Calculated properties

α-cristobalite SiO$_{2}$(101) at a single-silanol coverage of 4.9 groups/nm², etch step (*O)3Si(CF3) + H2O(g) → (*O)2Si(CF3)(OH) + *OH (H2O breaking the Si-O back bond), 1.63 nm² surface cell by rev-vdW-DF2//r2SCAN+rVV10 (remark: r2SCAN+rVV10 missed its lab check on barriers; a higher saddle may lie on the way) → activation energy from the adsorbed state 1.36 eV, saddle-point energy relative to the separated-reactant asymptote 0.82 eV, ΔE‡_rev 0.85 eV
BNB adsorbed on Ru(0001) by optB88-vdW//rev-vdW-DF2 (remark: the same calculation in rev-vdW-DF2 missed its lab check) → energy of formation from BH$_{3}$(g), NH$_{3}$(g) and H$_{2}$(g) -2.78 eV
GaN, antisite N on the Ga sublattice (NGa), net spin moment: 0 μB for charge +2, 1 μB for charge +1, metastable defect configuration for charge +1 by HSE06 + one-dimensional multiphonon theory (remark: depends on where the coupling is taken; such values missed their lab check badly, and real capture can be far faster) → hole trapping cross-section at room temperature, direct multiphonon mechanism, trap charge +1 before capture 2.8e-16 cm², hole trapping cross-section at 150 K, direct multiphonon mechanism, trap charge +1 before capture 5.2e-17 cm², hole trapping cross-section at 450 K, direct multiphonon mechanism, trap charge +1 before capture 6.2e-16 cm², hole capture coefficient C$_{p}$ at room temperature by direct multiphonon capture, initial charge state +1 2.8e-09 cm³/s, apparent activation energy E$_{σ}$ for hole capture at charge +1, from the cross-section near 300 K 0.05 eV
amorphous In-Ga-Zn oxide (In:Ga:Zn = 2:2:1), Ga atom (bonded to 4 O; 3.74 Å from the defect) at interstitial H (charge -1; as a hydroxyl; nearest metals In at 2.5 Å, Zn at 2.5 Å, In at 2.9 Å, Zn at 3.0 Å and In at 3.2 Å) by HSE06 on r2SCAN geometries (remark: such values missed their lab check; a learned potential made the glass; metals trap two of the electrons, and in HSE06 such forms are almost never as stable as charge +1; includes a lasting rearrangement of the glass; the sign means little, as η is near 1) → nuclear quadrupole coupling constant C_Q of ⁷¹Ga 17.8 MHz
hexagonal wurtzite Al$_{0.75}$Sc$_{0.25}$N with a cation-site Ti fraction of 8.33% and an anion-site C fraction of 8.33%, σ = 0, single SQS configuration, Al$_{32}$Sc$_{12}$Ti$_{4}$C$_{4}$N$_{44}$ by LDA (remark: the same calculation in HSE06 missed its lab check) → theoretical electronic band gap (counting any defect levels) 2.4 eV
low-density a-InGaZnO$_{4}$ (ρ = 5.53 g/cm³), O atom (bonded to 2 In and 1 Ga; 2.76 Å from the defect) at an O vacancy holding one H (charge +1; as H on metal; the missing O was bonded to 3 In and 1 Ga; nearest metals Ga at 1.9 Å, In at 2.5 Å, In at 2.5 Å, In at 2.6 Å and Ga at 3.3 Å) by HSE06 on r2SCAN geometries (remark: such values missed their lab check; a learned potential made the glass) → ¹⁷O quadrupole coupling constant (C_Q) 6.93 MHz
(110)-oriented silicon with hydrogen surface termination outside the reaction site, band of the Si-H stretch of SiH bonded to three Si (one mode per cell) at the reacting site after the step SiH2Cl2(g) → SiHCl2* + H* (at two bonded surface atoms (bare Ge and bare Ge)), cell area 1.3 nm² by PBEsol (remark: the product may have lower forms) → harmonic frequency ω 2099 1/cm
unsupported 8-cation-layer HfO$_{2}$ (001) slab cleaved from the monoclinic P21/c phase, lateral cell dimensions optimized, as-cut areas used, no adsorbates by HSE06 on r2SCAN+rVV10 geometries (remark: not checked against measurements; the k-mesh can miss a band edge) → average ionization potential of the two surfaces 8.46 eV, mean electron affinity of the two faces 2.90 eV, theoretical electronic band gap (counting any surface states) 5.6 eV
reaction SiClOH* → OH* + SiCl* on Mo/Si-terminated tetragonal MoSi2(110) by RPBE//rev-vdW-DF2 → E$_{a}$ from the adsorbed reactant 1.07 eV
rutile TiO$_{2}$ with 2 Ti replaced by Ga and 1 oxygen vacancy in a supercell of 16 formula units, stress-free monoclinic cell (Cm), most stable ordering examined, axes of the rutile prototype with a ≤ b, constant-strain values for one domain at 0 K by r2SCAN+rVV10 with PBEsol's Born charges and ε∞ (remark: this method missed its lab check; a very soft mode makes the permittivity uncertain along one axis; functionals disagree on how polar it is; the cell is polar, so this may be a frozen ferroelectric's response; undoped rutile TiO2 comes out much too soft) → min. principal dielectric constant (static) 89.8, intermediate principal static relative permittivity 199, largest principal static dielectric constant 497
amorphous 1:1:4 indium-gallium-zinc oxide, In atom (neighbours O at 2.05, 2.06, 2.18, 2.19 and 2.30 Å; nearest metal Zn at 3.07 Å; 3.55 Å from the defect) at interstitial H (charge 0; as H on metal; nearest metals Zn at 1.7 Å, Zn at 2.0 Å, Zn at 3.0 Å, Zn at 3.2 Å and In at 3.3 Å) by HSE06 on r2SCAN geometries (remark: a learned potential made the glass; the structure isn't a minimum in HSE06; this form is never the stable one in HSE06) → s-channel spin population in the atom's projector augmented-wave sphere -0.001 electrons, spin-up minus spin-down p occupancy of the atom's PAW sphere 0.000 electrons, d-orbital spin population in the atom's PAW sphere 0.000 electrons
NiSi(111) slab with one Ru atom substituted at the Ni site 0.3 Å below its Ni/Si-terminated surface, indexed with b < a < c by BEEF-vdW on rescaled rev-vdW-DF2 geometries (remark: the same calculation in rev-vdW-DF2 missed its lab check on pure metals) → E$_{sub}$ (Ru from Ru(s), Ni to FM Ni(s)) -0.08 eV, E$_{segr}$ from a like site at 4.0 Å depth to this site (negative if exothermic) -0.10 eV
formation of [Al(C$_{2}$H$_{4}$NO$_{2}$)(OH)(H$_{2}$O)$_{3}$]⁺(aq) from [Al(C$_{2}$H$_{5}$NO$_{2}$)(OH)(H$_{2}$O)$_{4}$]²⁺(aq) with release of H⁺ and H$_{2}$O into solution, ligand, in any protonation state: glycinate by r2SCAN-D4/SMD//B3LYP-D4 with no outer waters and a literature proton hydration energy (remark: the same calculation in ωB97M-V/SMD missed its lab check; the method's mean absolute error on like measurements is 4.0 log units) → acid dissociation constant (pKa) at 25 °C 1.2
H-adsorbed β-Ga$_{2}$O$_{3}$(010) (rearranged, initially bare, 2.9 atoms/nm²), reaction H(g) → H(surface), 1.37 nm² surface cell by RPBE//r2SCAN+rVV10 (remark: not checked against measurements; a rebuilt layer, which a real surface needn't reach) → integral reaction energy at this coverage, averaged from zero coverage -2.72 eV
amorphous 1:1:2 indium-gallium-zinc oxide, O atom (neighbours Ga at 1.78 Å (which has 3 O), Zn at 1.96 Å (4 O), Zn at 2.02 Å (4 O); 3.41 Å from the defect) at an O vacancy (charge +2; the missing O was bonded to 1 In, 1 Ga and 2 Zn; nearest metals Zn at 2.4 Å, In at 2.5 Å, Zn at 2.7 Å, Zn at 2.9 Å and Ga at 3.0 Å), broadened by 1 eV, energy scale aligned to the experimental peak of ZnO by r2SCAN with half a core hole (remark: not checked against measurements; a learned potential made the glass; includes a lasting rearrangement of the glass) → O K-edge absorption intensity at the top of peak 1 of 3 (as a cross section) 0.83 Mb, cross section at the 2nd of 3 maxima in the O K-edge NEXAFS 0.89 Mb, O K-edge XANES intensity at the top of peak 3 of 3 (as a cross section) 0.96 Mb
amorphous Si3N4 with 4.3 NH2 and 4.3 NH per nm², reaction N-H* + Hf(OtBu)4 → N-Hf(OtBu)3* + tBuOH (Hf(OtBu)4 = tetrakis(tert-butoxo)hafnium) at a full inhibitor layer of acetic acid (bound by AcOH + NH2* → C2H3O2* + NH3; 4.3 per nm²), less one molecule per cell,, 1.16 nm² cell by rev-vdW-DF2//r2SCAN+rVV10 (remark: not checked against measurements; its edge-sharing tetrahedra may be unusually reactive; one patch of a glass that a learned potential made; the slab has a lower form) → ΔE‡ relative to the separated reactants 1.25 eV, transition-state destabilization by the inhibitor (positive if raised), inhibited minus uninhibited surface at their respective best sites 1.90 eV, reaction energy with the products still adsorbed, referenced to the separated reactants 1.19 eV, E(separated products) − E(separated reactants) 0.87 eV
aqueous oxidation of the Ge-H bond of GeH(GeH3)2-H (a cluster model of germanium) by H2O2 with H3O⁺, concerted oxidation pathway, 3 extra explicit waters, 1 mol L⁻¹ pre-associated etchant by LC-ωPBE-D3(BJ)/SMD//B3LYP-D4 (remark: this method missed its lab check) → free energy of the pre-reaction complex with respect to the isolated reactants at 25 °C 16.2 kJ mol⁻¹, Gibbs energy of the transition state relative to the separated reactants (Ge-O forms, H-O forms, Ge-H breaks, O-O breaks and H transfer, 25 °C) 141.2 kJ/mol, Gibbs free energy change from the separated reactants to the product complex at 25 °C -357.5 kJ mol⁻¹
NiAl (space group Pm$\bar{3}$m, No. 221), (210) surface, off-axis (110), non-reconstructed, step termination of second-lowest PBEsol energy at midpoint μ, min. coordination 8 at Ni, Al deficiency of 0.5 atoms/period after accounting for bulk and terraces by r2SCAN+rVV10 on rescaled PBEsol geometries (remark: not checked against measurements) → workfunction 4.7 eV [experimental value: NiAl (Pm-3m): work function = 4.8 eV (single crystal, (110) face)]
adsorption structure of BH$_{3}$ on bare, non-hydroxylated m-ZrO$_{2}$($\bar{1}$11), intact molecule, surface coverage 0.75 nm^-2 by ωB97M-V//r2SCAN+rVV10 (remark: not checked against measurements; counts from the monomer, though the vapour can be largely dimers) → adsorption energy (negative if bound) -2.30 eV
wurtzite-type Al$_{0.75}$Sc$_{0.25}$N with calcium substituted on 2.08% and silicon on 2.08% of the cation sites, unstressed single-domain crystal, disorder represented by a single Al$_{34}$Sc$_{12}$SiCaN$_{48}$ quasirandom cell by r2SCAN (remark: not checked against measurements) → elastic constant C$_{11}$ 321 GPa, elastic constant C$_{12}$ 142 GPa, elastic constant C$_{13}$ 125 GPa, elastic constant C$_{33}$ 253 GPa, elastic constant C$_{44}$ 101 GPa
the gas-phase dissociative electron attachment e⁻ + nPrSH → CH2CH2SH + CH3⁻, parent molecule: 1-propanethiol by PBE0-D3(BJ)//ωB97X-D3(BJ) (remark: not checked against measurements) → thermochemical onset at 0 K 3.72 eV
clean (110) facet of W, reaction Mo(CO)6 → Mo(CO)5* + CO* at a full inhibitor layer of bis(dimethylamino)dimethylsilane (bound by SiMe2(NMe2)2 → SiC4H12N* + C2H6N*; 1.3 per nm²), 1.48 nm² supercell by r2SCAN+rVV10 (remark: not checked against measurements; other bonds change too; the inhibitors move aside, over an unknown barrier; the top may be a constrained point on the way into the layer) → ΔE‡ relative to the separated reactants -0.27 eV, transition-state destabilization by the inhibitor (positive if raised), inhibited minus uninhibited surface at their respective best sites 5.33 eV
reaction Al(dmap)Cl* → AlCl* + dmap* on Al-terminated θ-CuAl2(001), dmap: 1-dimethylamino-2-propoxide by harmonic transition-state theory on RPBE//rev-vdW-DF2 (remark: DFT didn't follow the whole path) → log10 k$_{f}$(200 °C) in s⁻¹ -2.2, log10 k$_{f}$(300 °C) in s⁻¹ 0.4, log10 k$_{f}$(400 °C) in s⁻¹ 2.2, log10 k$_{b}$ (s⁻¹ per site, unit coverages) at 300 °C 6.0
isolated slab of 6 cation layers cleaved from bulk rutile TiO$_{2}$ (P42/mnm) along the (100) plane, 2×2 slab, coverage of 1 H$_{2}$O per 54 Å² on each face by r2SCAN+rVV10 (remark: not checked against measurements; sensitive to the arrangement of H) → absolute vacuum-level difference between the two surfaces 0.01 eV, change in ionization potential relative to the bare film (from the bulk VBM, averaged over both surfaces) -0.29 eV